Calculations on Ni5Pd5Co2 (#12) with PBEsol yield a magnetic moment of 0.73 μB/atom.
With r2SCAN, we obtain for TiUCsTe5 (#51) (+2.4% biaxial strain parallel to (001)) a magnetic moment of 0.26 μB/atom.
With HSE06, we obtain for Cr5CsTe8 (#12) (under 0.5 GPa) a magnetic moment of 1.07 μB/atom.
Calculations on MnS6F2 (#12) (↑↓↑↓ spin stacking of (110) planes) with r²SCAN+rVV10 yield a magnetic moment of 0.00 μB/atom.
Calculations on SnPdU (#194) with HSE06 yield a magnetic moment of 1.03 μB/atom.
With r2SCAN, we obtain for BiPd12Mn2Sb (#139) (↑↓↑↓ spin stacking of (101) planes) a magnetic moment of 0.00 μB/atom.
Calculations on Rh4VMn3 (#229) with r2SCAN yield a magnetic moment of 1.77 μB/atom.
Calculations on Cr3Ti3CN5 (#156) with AM05 yield a magnetic moment of 0.54 μB/atom.
Calculations on Ce3GeN (#221) with PBEsol+SOC yield a magnetic moment of 0.30 μB/atom.
Calculations on Pd3Co3Fe (#44) (under 8 GPa) with v2-sregTM yield a magnetic moment of 1.30 μB/atom.
With r2SCAN, we obtain for Cu5AgNi2 (#12) (uniaxial ε_[001] = +3%, ε⊥ = 0) a magnetic moment of 0.10 μB/atom.
With TPSS, we obtain for perovskite NiKF3 (+0.75% biaxial strain parallel to (001)) a magnetic moment of 0.00 μB/atom.
Calculations on SnCuU (#194) ((0001) in-plane biaxial strain of +3%, no out-of-plane cell relaxation) with r2SCAN yield a magnetic moment of 1.02 μB/atom.
Calculations on C15 Ir2U with PBEsol yield a magnetic moment of 0.37 μB/atom.
With rVV10+U, we obtain for NiMoO4 (Cmcm) (spins up-down-up-down) a magnetic moment of 0.00 μB/atom.
Calculations on Fe2YbGe2 (#139) (↑↓↑↓ spin stacking of (110) planes) with HSE06 yield a magnetic moment of 0.00 μB/atom.
Calculations on Ru2CoSb (#225) with HSE06 yield a magnetic moment of 0.55 μB/atom.
Calculations on NiPt5As (#123) with BEEF-vdW yield a magnetic moment of 0.00 μB/atom.
With OFR2, we obtain for PtCo4Ti (#216) (-1% biaxial strain parallel to (111)) (remark: doubtful) a magnetic moment of 0.92 μB/atom.
Calculations on PuSe2 (P4/nmm) (+1.5% biaxial strain in the (001) plane) with optB86b-vdW yield a magnetic moment of 1.63 μB/atom.
Calculations on Sr2CoZnO2S2 (P3m1) with PBEsol yield a magnetic moment of 0.38 μB/atom.
Calculations on Al4Co5 (#139) (-4.5% biaxial strain parallel to (001)) with PBEsol yield a magnetic moment of 0.38 μB/atom.
Calculations on Co2Ge (#189) with LDA yield a magnetic moment of 0.58 μB/atom.
With r2SCAN, we obtain for FeIr3 (Pm-3m) (+0.75% biaxial strain in the (111) plane) a magnetic moment of 0.00 μB/atom.
Calculations on IrCsF6 (#166) with SCAN yield a magnetic moment of 0.25 μB/atom.
Calculations on Sr2UCu2S5 (C2/m) (+4.5% shear strain between [001] and [010]) with PBEsol+SOC yield a magnetic moment of 0.17 μB/atom.
Calculations on Al4Pd3CoSr2 (#115) with PBEsol yield a magnetic moment of 0.00 μB/atom.
Calculations on Pd2PtFe2Mn (#99) with HSE06 yield a magnetic moment of 0.00 μB/atom.
Calculations on AlCu6Ti5 (#71) with HSE12 yield a magnetic moment of 0.44 μB/atom.
With MVS, we obtain for GaIr2Fe4Si (#115) a magnetic moment of 1.46 μB/atom.
With r2SCAN, we obtain for inverse Heusler Mn2CoGe (F-43m) (-2.25% biaxial strain in the (001) plane) (remark: doubtful: the run may have ended in a false, metastable or unconverged electronic or spin state) a magnetic moment of 2.21 μB/atom. When unstrained Mn2CoGe (F-43m) is measured, the saturation moment per atom is 0.7475 μB (polycrystal, 5 K, SQUID).
With r2SCAN, we obtain for Fe6C3N2 (#166) (at the lattice parameters of Al6C3N2) a magnetic moment of 1.41 μB/atom.